CsSnTeS2 [P1]
functional: GGA-PBEsol
remark: doubtful
mean electronic dielectric constant ε∞: 6.087
static refractive index n(0) averaged over directions: 2.467

TaPt [Cmcm], -1.5% biaxial strain in the (010) plane
functional: BEEF-vdW
cell volume per atom: 17 A^3/atom

WO3 [Pbcm], +0.75% uniaxial strain along [100]
functional: HSE06 hybrid DFT
cell volume per atom: 14 A^3/atom
experiment: unstrained WO3 (P21/c): volume 13.24 Å³/atom (diffraction)

Fe2Co [P-3m1]
functional: HSE12
magnetic moment per atom: 2.7 μB/atom

ordered Sr0.5Ca1.5MgSe3 [C2]
functional: r2SCAN meta-GGA
mean interatomic distance between calcium and its 6 nearest neighbouring atoms: 2.950 Å
mean interatomic distance between strontium and its 6 nearest neighbouring atoms: 3.028 Å

YSc3Zn4 [P4/mmm]
functional: GGA-PBEsol
electronic density of states near the Fermi level (within about 0.2 eV): 1.020 states/eV per atom
GH: 42.79 GPa
Young's modulus (Voigt–Reuss–Hill average): 108.7 GPa
stiffness matrix element C11: 150.1 GPa
stiffness matrix element C12: 22.00 GPa
stiffness matrix element C13: 62.63 GPa

HP1-SiS2 [P21/c], +0.8% uniaxial strain along [010]
functional: r2SCAN meta-GGA
calculated Eg: 3.6 eV

LaAuZn2Ge [I4mm]
functional: r2SCAN meta-GGA
bulk resistivity at room temperature: 25 μΩ cm